First-principles data

Au2SeS (space group Cm, #8) by r2SCAN+rVV10 -> volume 22.5 Å³ per atom
AgGaOS (space group P21/c) by DFT-r2SCAN -> volume 18.3 Å³ per atom
YbClF (space group P4/nmm, #129) by DFT-r2SCAN -> volume 17.2 Å³ per atom
BaAgF4 (space group I4/mcm, #140) by DFT-r2SCAN -> volume 17.7 Å³ per atom
Al2CS (space group I-42d) by DFT-r2SCAN -> volume 15.2 Å³ per atom
Rb2PtS2 (space group Immm, #71) by r2SCAN+rVV10 -> volume 25.8 Å³ per atom [experiment: volume = 26.33 Å³/atom (diffraction)]
InCrO4F (space group C2/m, #12) by DFT-r2SCAN -> volume 15.6 Å³ per atom
Cd2GeAs4 (space group Pnma) by DFT-r2SCAN -> volume 24.8 Å³ per atom [experiment: volume = 24.12 Å³/atom (diffraction)]
La3ONS2 (space group C2/m, #12) by DFT-r2SCAN -> volume 23.1 Å³ per atom
ZnTe6O13 (space group R-3, #148) by DFT-r2SCAN -> volume 14.4 Å³ per atom [experiment: volume = 14.03 Å³/atom (86 K, diffraction)]
Na2Se2 (space group P6_3/mmc, #194) by r2SCAN+rVV10 -> volume 24.7 Å³ per atom
Eu2Mg3H10 (space group C2/m, #12) by DFT-r2SCAN -> volume 11.0 Å³ per atom